Q: What does r2SCAN meta-GGA give for W$_{3}$Ta (Pm$\bar{3}$n, #223) (remark: without LO-TO splitting)?
A: The highest phonon wavenumber at q = 0 (without LO–TO splitting) is 223 cm^-1.

Task: estimate the r2SCAN meta-GGA result for LiVO3 (Cm) (remark: without LO-TO splitting).
Answer: highest phonon wavenumber at q = 0 (without LO–TO splitting) 1019 cm^-1

Q: What does MACE-MPA-0 (machine-learned potential) give for AlB2-type chromium diboride (sheared by +0.75% between the [1$\bar{1}$00] and [11$\bar{2}$0] axes) (remark: without LO-TO splitting)?
A: The highest phonon wavenumber at q = 0 (without LO–TO splitting) is 923 cm^-1.

Task: estimate the rVV10 result for Sn$_{3}$S$_{2}$Se$_{4}$ (P3m1, #156) ([0001] axis strained uniaxially by -1%) (remark: without LO-TO splitting).
Answer: highest phonon wavenumber at q = 0 (without LO–TO splitting) 288 cm^-1

Task: estimate the r2SCAN meta-GGA result for Ba$_{2}$AlVO$_{6}$ (Fm$\bar{3}$m, #225) (remark: without LO-TO splitting).
Answer: highest phonon wavenumber at q = 0 (without LO–TO splitting) 713 cm^-1

Q: What does r2SCAN meta-GGA give for CuCNS (P63mc) (+0.5% biaxial strain in the (10-10) plane) (remark: without LO-TO splitting)?
A: The highest phonon wavenumber at q = 0 (without LO–TO splitting) is 2201 cm^-1.
In experiments on unstrained CuCNS (3-layer polytype, R3m), the highest zone-centre phonon is 2173 cm⁻¹ (powder, Raman).

Task: estimate the DFT-LDA result for K$_{2}$AlGaTe$_{4}$ (I$\bar{4}$2m, #121) (remark: without LO-TO splitting).
Answer: highest phonon wavenumber at q = 0 (without LO–TO splitting) 314 cm^-1

Task: estimate the MACE-MPA-0 (machine-learned potential) result for Au$_{2}$CuSi (P4/mmm, #123) (remark: without LO-TO splitting).
Answer: highest phonon wavenumber at q = 0 (without LO–TO splitting) 162 cm^-1

Task: estimate the HSE06 hybrid DFT result for LaIrGe$_{3}$ (I4mm, #107) (remark: without LO-TO splitting).
Answer: highest phonon wavenumber at q = 0 (without LO–TO splitting) 259 cm^-1

Task: estimate the r2SCAN meta-GGA result for CaMgSbH (P4/nmm, #129) (lattice fixed to that of CaMgBiH) (remark: without LO-TO splitting).
Answer: highest phonon wavenumber at q = 0 (without LO–TO splitting) 787 cm^-1

Q: What does PBEsol+D3 give for rubidium potassium gold antimonide (RbK4AuSb2) (R-3m) (remark: without LO-TO splitting)?
A: The highest phonon wavenumber at q = 0 (without LO–TO splitting) is 181 cm^-1.

Task: estimate the r2SCAN meta-GGA result for NbTaCo (Imma, #74) (remark: doubtful: a missing or small moment may come from starting with too little spin, or none; without LO-TO splitting).
Answer: highest phonon wavenumber at q = 0 (without LO–TO splitting) 297 cm^-1